Calculated properties

When orthorhombic Hg3Se2Te [Imm2] is calculated with r2SCAN meta-GGA, the mass density is 7.808 g/cm³, the mean NN distance is 2.705 Å, the lattice parameter a is 4.472 Å, the b lattice parameter is 13.41 Å, the c lattice constant is 6.295 Å and the average nearest-neighbor distance at the 4-coordinate Hg site is 2.735 Å.

When tetragonal AuCuSe4SnZn [I-4] is calculated with r2SCAN meta-GGA, the mass density is 6.448 g/cm³, the mean NN distance is 2.469 Å, the lattice parameter a is 5.809 Å, the c lattice constant is 11.61 Å and the average nearest-neighbor distance at the 4-coordinate Sn site is 2.594 Å.

We ran r2SCAN meta-GGA on YLuInO2 [I4mm] and found that its mass density is 6.773 g/cm³, its mean NN distance is 2.462 Å, its lattice parameter a is 3.765 Å, its c lattice constant is 14.20 Å and its average nearest-neighbor distance at the 22-coordinate In site is 3.883 Å.

We ran r2SCAN meta-GGA on hexagonal Cu2In3Sc [P6/mmm] and found that its mass density is 7.228 g/cm³, its mean NN distance is 2.771 Å, its lattice parameter a is 5.727 Å, its c lattice constant is 4.178 Å and its average nearest-neighbor distance at the 8-coordinate In site is 2.764 Å.

When orthorhombic BiGa2In2P3 [Cmm2] is calculated with r2SCAN meta-GGA, the mass density is 5.443 g/cm³, the mean NN distance is 2.489 Å, the lattice parameter a is 8.247 Å, the b lattice parameter is 8.362 Å, the c lattice constant is 5.937 Å and the average nearest-neighbor distance at the 4-coordinate Bi site is 2.711 Å.

We ran r2SCAN meta-GGA on orthorhombic AuB2Zr2 [Cmmm] and found that its mass density is 9.327 g/cm³, its mean NN distance is 2.269 Å, its lattice parameter a is 3.144 Å, its b lattice parameter is 13.34 Å, its c lattice constant is 3.404 Å and its average nearest-neighbor distance at the 6-coordinate Zr site is 2.518 Å.

We ran HSE06 hybrid DFT on Be3HgS3Se [P3m1] and found that its mass density is 4.779 g/cm³, its mean NN distance is 2.173 Å, its lattice parameter a is 3.625 Å, its c lattice constant is 12.30 Å and its average nearest-neighbor distance at the 4-coordinate Hg site is 2.489 Å.

We ran HSE06+D3 on orthorhombic CaSSe [Cmcm] and found that its mass density is 3.320 g/cm³, its mean NN distance is 2.489 Å, its lattice parameter a is 3.876 Å, its b lattice parameter is 20.16 Å, its c lattice constant is 3.869 Å and its average nearest-neighbor distance at the 9-coordinate Ca site is 3.054 Å.

We ran r2SCAN meta-GGA on orthorhombic GePt3Si [Cmcm] and found that its mass density is 14.56 g/cm³, its mean NN distance is 2.495 Å, its lattice parameter a is 3.452 Å, its b lattice parameter is 12.08 Å, its c lattice constant is 7.503 Å and its mean Ge–neighbor distance (7 nearest neighbors) is 2.630 Å.

When monoclinic ordered In0.25Al0.75Bi [Cm] is calculated with r2SCAN meta-GGA, the mass density is 6.345 g/cm³, the mean NN distance is 2.771 Å, the lattice parameter a is 15.15 Å, the b lattice parameter is 4.573 Å, the c lattice constant is 7.914 Å and the lattice parameter β (conventional cell) is 100.1 degrees.

We ran r2SCAN meta-GGA on cubic GaNbPt [F-43m] (+1% uniaxial deformation along [001]) and found that its mass density is 10.83 g/cm³, its mean NN distance is 2.612 Å, its minimum distance from Ga to its nearest neighbors is 2.612 Å, its maximum first-shell bond length around gallium is 2.612 Å and its mean transverse normal strain is -0.369 %.

When Fr2MnI2Cl4 [I4/mmm] is calculated with r2SCAN meta-GGA, the mass density is 4.790 g/cm³, the mean NN distance is 2.723 Å, the lattice parameter a is 8.128 Å, the c lattice constant is 9.408 Å, the nearest-neighbor distance averaged over Cl atoms is 2.279 Å and the nearest-neighbor distance averaged over I atoms is 2.795 Å.

We ran r2SCAN meta-GGA on tetragonal SiTa [I4_1md] and found that its mass density is 10.26 g/cm³, its mean NN distance is 2.571 Å, its lattice parameter a is 3.398 Å, its c lattice constant is 11.72 Å and its average nearest-neighbor distance at the 6-coordinate Si site is 2.592 Å.

When hexagonal zinc(II) oxide [P6_3mc] is calculated with r2SCAN meta-GGA, the mass density is 5.727 g/cm³, the mean NN distance is 1.971 Å, the lattice parameter a is 3.222 Å, the c lattice constant is 26.25 Å and the average nearest-neighbor distance at the 4-coordinate O site is 1.972 Å. Experiment gives ZnO (zincite, P63mc) a density of 5.6 g/cm³ (synthetic).

We ran GGA-PBEsol on Ba2ScRuO6 [Fm-3m] (remark: not the ground state) and found that its mass density is 6.503 g/cm³, its mean NN distance is 2.148 Å, its lattice parameter a is 8.081 Å and its average nearest-neighbor distance at the 6-coordinate Sc site is 2.087 Å. Experimentally, it has a = 8.121 Å (powder, combined neutron and synchrotron X-ray Rietveld refinement).

When CdMg7S5Se3 [P3m1] is calculated with r2SCAN meta-GGA, the mass density is 2.899 g/cm³, the mean NN distance is 2.481 Å, the lattice parameter a is 4.100 Å, the c lattice constant is 26.75 Å and the average nearest-neighbor distance at the 4-coordinate Mg site is 2.507 Å.

When orthorhombic AsIn3P2 [Imm2] is calculated with r2SCAN meta-GGA, the mass density is 5.004 g/cm³, the mean NN distance is 2.570 Å, the lattice parameter a is 4.224 Å, the b lattice parameter is 12.67 Å, the c lattice constant is 5.969 Å and the average nearest-neighbor distance at the 4-coordinate In site is 2.586 Å.

When tetragonal AgGaMg6 [I4/mmm] is calculated with r2SCAN meta-GGA, the mass density is 3.275 g/cm³, the mean NN distance is 2.946 Å, the lattice parameter a is 4.527 Å, the c lattice constant is 16.00 Å and the average nearest-neighbor distance at the 8-coordinate Ag site is 2.868 Å.

When trigonal Al2BaH2 [P-3m1] is calculated with GGA-PBEsol, the mass density is 3.647 g/cm³, the lattice parameter a is 4.612 Å and the c lattice constant is 4.777 Å.

When TiRh3 [Pm-3m] is calculated with r2SCAN meta-GGA, the mass density is 10.62 g/cm³, the mean NN distance is 2.701 Å, the lattice parameter a is 3.820 Å and the average nearest-neighbor distance at the 12-coordinate Rh site is 2.701 Å. Measurements on it find a density of 10.51 g/cm³ and a = 3.821 Å (AuCu3 type).

We ran r2SCAN meta-GGA on orthorhombic HfNi3Pt3Zn3Zr2 [Imm2] and found that its mass density is 11.97 g/cm³, its mean NN distance is 2.691 Å, its lattice parameter a is 4.411 Å, its b lattice parameter is 13.25 Å, its c lattice constant is 6.257 Å and its mean Hf–neighbor distance (8 nearest neighbors) is 2.686 Å.

We ran r2SCAN meta-GGA on hexagonal CuGa5Sc3 [P-62m] and found that its mass density is 5.943 g/cm³, its mean NN distance is 2.623 Å, its lattice parameter a is 6.623 Å, its c lattice constant is 4.024 Å and its average nearest-neighbor distance at the 9-coordinate Cu site is 2.630 Å.

When rhombohedral Cd4SSe2Te [R3m] is calculated with r2SCAN meta-GGA, the mass density is 5.409 g/cm³, the mean NN distance is 2.637 Å, the lattice parameter a is 4.365 Å, the c lattice constant is 42.82 Å and the average nearest-neighbor distance at the 4-coordinate Cd site is 2.677 Å.

We ran GGA-PBEsol on BaTi2Ir2 [I4/mmm] and found that its mass density is 10.02 g/cm³, its mean NN distance is 2.707 Å, its lattice parameter a is 4.297 Å, its c lattice constant is 11.08 Å and its average nearest-neighbor distance at the 16-coordinate Ba site is 3.427 Å.

When SnPbTi2O6 [P4mm] is calculated with r2SCAN meta-GGA, the mass density is 6.447 g/cm³, the mean NN distance is 1.963 Å and the lattice parameter a is 3.818 Å.

We ran r2SCAN meta-GGA on monoclinic Cs2F4OSTe [Cm] and found that its mass density is 4.207 g/cm³, its mean NN distance is 2.212 Å, its lattice parameter a is 11.62 Å, its b lattice parameter is 6.571 Å, its c lattice constant is 5.355 Å and its lattice parameter β (conventional cell) is 91.73 degrees.

We ran r2SCAN meta-GGA on trigonal Ir2LaP2Sr [P-3m1] and found that its mass density is 8.759 g/cm³, its mean NN distance is 2.620 Å, its lattice parameter a is 4.035 Å, its c lattice constant is 9.048 Å and its average nearest-neighbor distance at the 3-coordinate Ir site is 2.336 Å.

We ran GGA-PBEsol on orthorhombic Au3Si [Pmmm] and found that its mass density is 15.42 g/cm³, its mean NN distance is 2.732 Å, its lattice parameter a is 3.457 Å, its b lattice parameter is 3.481 Å and its average nearest-neighbor distance at the 12-coordinate Au site is 2.920 Å.

When tetragonal Ge2HfPd2 [I4/mmm] is calculated with r2SCAN meta-GGA, the mass density is 10.63 g/cm³, the mean NN distance is 2.540 Å, the lattice parameter a is 3.979 Å, the c lattice constant is 10.58 Å and the average nearest-neighbor distance at the 4-coordinate Pd site is 2.473 Å.

When Sr2Na2NiO2Se2 [I4/mmm] is calculated with GGA-PBEsol, the mass density is 4.720 g/cm³, the mean NN distance is 2.489 Å, the lattice parameter a is 3.986 Å, the c lattice constant is 20.81 Å and the average nearest-neighbor distance at the 8-coordinate Na site is 2.814 Å.

We ran r2SCAN meta-GGA on tetragonal Al3BNi8 [P422] and found that its mass density is 6.996 g/cm³, its mean NN distance is 2.204 Å, its lattice parameter a is 5.238 Å, its c lattice constant is 4.855 Å and its average nearest-neighbor distance at the 6-coordinate Ni site is 2.363 Å.

We ran r2SCAN meta-GGA on hexagonal NbZn2 [P6/mmm] and found that its mass density is 8.128 g/cm³, its mean NN distance is 2.570 Å, its lattice parameter a is 4.208 Å, its c lattice constant is 2.980 Å and its average nearest-neighbor distance at the 11-coordinate Zn site is 2.759 Å.